PET-OMat-S (machine-learned potential) run on Ba2Mg4GaSn3 [P-4m2], under uniaxial strain of +1% in the [001] direction finished: E_strain = 0.399 meV per atom, uniaxial stress (tension positive) = 0.455 GPa
DFT-PBEsol run on Rh3Co4Ag [Cm] finished: volumetric mass density = 10.82 g/cm³, mean distance to the closest neighbouring atom = 2.480 angstrom, length of lattice vector a = 9.689 angstrom, b = 2.643 angstrom, lattice parameter c = 8.930 angstrom, conventional unit-cell parameter β = 118.9 deg
DFT-PBEsol run on GaAl7Sb2As6 [Pm] finished: electron effective mass m* = 0.27 m0
CHGNet 0.3.0 (machine-learned potential) run on RbLaO2 [R-3m] finished: volume per atom = 20.3 Å³/atom [observed: volume = 19.82 Å³/atom (diffraction)]
r²SCAN+rVV10 run on ZrSnSe2Te2 [P-3m1], on the lattice of ZrPtSe2Te2 finished: mean distance to the closest neighbouring atom = 2.779 angstrom, average of the 6 shortest interatomic distances from the Sn site = 2.700 angstrom
MN15 run on Be2Si2P3As [Fmm2], P1 chemical order, 67% hetero-pairs finished: computed electronic band gap = 2.99 eV
GFN1-xTB (tight binding) run on AgCu8 [P-31m], -0.5% uniaxial strain along [1-100] finished: E_strain = 0.076 meV per atom, uniaxial stress (tension positive) = -0.383 GPa
DFT-PBEsol run on Ge7Sn [P-43m] finished: N(E) within ~0.2 eV of EF = 0.042 states/eV per atom, Voigt–Reuss–Hill shear modulus = 40.75 GPa, Young's modulus (Voigt–Reuss–Hill average) = 100.7 GPa, second-order elastic constant C11 = 103.6 GPa, second-order elastic constant C12 = 43.26 GPa, second-order elastic constant C44 = 49.85 GPa
PET-OMat-S (machine-learned potential) run on IrCo3Al4 [P4/mmm] (remark: without LO-TO splitting) finished: top zone-centre optical mode = 421 cm-1
DFT-r2SCAN run on Ge3Si4C3 [R3m], +3% uniaxial strain along [11-20] finished: volume per atom = 15.3 Å³/atom
PBEsol+DMFT run on Co2S3 [R-3c] finished: maximum long-time d-shell magnetic moment in the paramagnetic phase = 0.077 Bohr magnetons, largest instantaneous d-shell magnetic moment = 1.324 Bohr magnetons, quasiparticle mass enhancement = 1.214
DFT-r2SCAN run on Nb6MnMg [Pm-3], under uniaxial strain of -2.4% in the [111] direction (remark: doubtful: the average over energy may be far from the value at the Fermi level itself, and can even change the other way) finished: N(E) within ~0.2 eV of EF = 0.701 states/eV per atom